Computed values

CuAlSn2P4 (space group I-42m) / HSE / volume per atom 22.1 A^3/atom
Bi$_{2}$LiPt (space group P$\bar{3}$m1) / r²SCAN / volume per atom 23.3 A^3/atom
K4Na2O (space group I4/mmm) / r2SCAN+rVV10 / volume per atom 43.4 A^3/atom
BRhRu$_{2}$Y (space group P4/mmm) / GGA-PBEsol / volume per atom 14.3 A^3/atom
In$_{3}$Mg (space group Pm$\bar{3}$m) / r²SCAN / volume per atom 24.3 A^3/atom
CdScZr (space group I4mm) / r²SCAN / volume per atom 22.5 A^3/atom
CdHSrTl (space group P4/nmm) / rev-vdW-DF2 / volume per atom 22.9 A^3/atom
BiHo$_{2}$O$_{3}$Tb (space group C2/m) / r²SCAN / volume per atom 18.6 A^3/atom
Cl$_{2}$Se$_{3}$Sn$_{3}$Tl$_{2}$ (space group Imm2) / rev-vdW-DF2 / volume per atom 29.0 A^3/atom
CuTe$_{4}$Zr$_{2}$ (space group Fd$\bar{3}$m) / r²SCAN / volume per atom 28.7 A^3/atom
Ag$_{2}$MgSb (space group Cmcm) / GGA-PBEsol / volume per atom 20.1 A^3/atom
BeK$_{4}$P$_{2}$ (space group R$\bar{3}$m) / HSE / volume per atom 32.2 A^3/atom [experimental value: volume 32.36 Å³/atom (diffraction)]
BaCsI$_{3}$ (space group Pnma) / r2SCAN+rVV10 / volume per atom 48.2 A^3/atom
Li$_{3}$NNa (space group P3m1) / r2SCAN+rVV10 / volume per atom 16.0 A^3/atom
Li3RhH4 (space group Pmmm) / r²SCAN / volume per atom 7.9 A^3/atom
AuF$_{2}$Rb (space group R$\bar{3}$m) / r²SCAN / volume per atom 25.8 A^3/atom
Co$_{6}$Ge$_{6}$MgSc$_{4}$ (space group Im$\bar{3}$m) / r²SCAN / volume per atom 15.0 A^3/atom
LaNaO$_{4}$Si (space group Pnma) / r²SCAN / volume per atom 14.6 A^3/atom
CdPdYb (space group P$\bar{6}$2m) / r²SCAN / volume per atom 21.6 A^3/atom
As$_{2}$CaMn$_{2}$ (space group P$\bar{3}$m1) / r²SCAN / volume per atom 21.6 A^3/atom
PtO2 (space group Pnma) / r²SCAN / volume per atom 11.3 A^3/atom
Sb2Se2S (space group P21/m) / r²SCAN / volume per atom 28.4 A^3/atom
NaGeAsS (space group P3m1) / r²SCAN / volume per atom 23.6 A^3/atom
AsLaMg (space group P4/nmm) / r²SCAN / volume per atom 27.2 A^3/atom